First-principles data

monoclinic Ag2 Sr1 Te2 in #15 by B1WC => calculated E_g 1.8 eV
monoclinic K2 O9 Ti4 in #12, external pressure of 4 GPa by r²SCAN+D3(BJ) => volume per atom 12 Å³/atom
orthorhombic Cl2 Li1 O4 Sb3 in #38 by DFT (PBEsol) => hole effective mass m_h* harmonically averaged over directions 0.834 m_0, G_H 27.06 GPa, VRH-averaged elastic modulus E 69.85 GPa, ν (Hill average) 0.291, longitudinal acoustic velocity (polycrystalline average) 4.194 km/s
Mg3BN3 in P4/mmm, +1.5% biaxial strain in the (100) plane by r2SCAN meta-GGA => volume per atom 11 Å³/atom; vs experimental value: unstrained Mg3BN3 (P63/mmc): volume = 12.46 Å³/atom (diffraction)
monoclinic Ge in #12 by DFT-LDA (remark: without LO-TO splitting) => ω_max(Γ) 308 cm⁻¹; vs experimental value: Ge (diamond type, Fd-3m): highest zone-centre phonon = 301 cm⁻¹ (Raman scattering)
chalcopyrite AgAlSe2 in #122 by DFT (PBEsol) => calculated E_g 1.1 eV; vs experimental value: band gap = 2.5 eV
monoclinic C1 Co2 In2 Y2 in #12, external pressure of 10 GPa by PBEsol+DMFT => max. long-lived d moment (PM state) 0.120 μ_B, maximum instantaneous local moment of a d shell 1.441 μ_B, quasiparticle mass enhancement 1.196
AgFeBr2I2 in C2 by HISS => net magnetic moment μ 0.0 μ_B/atom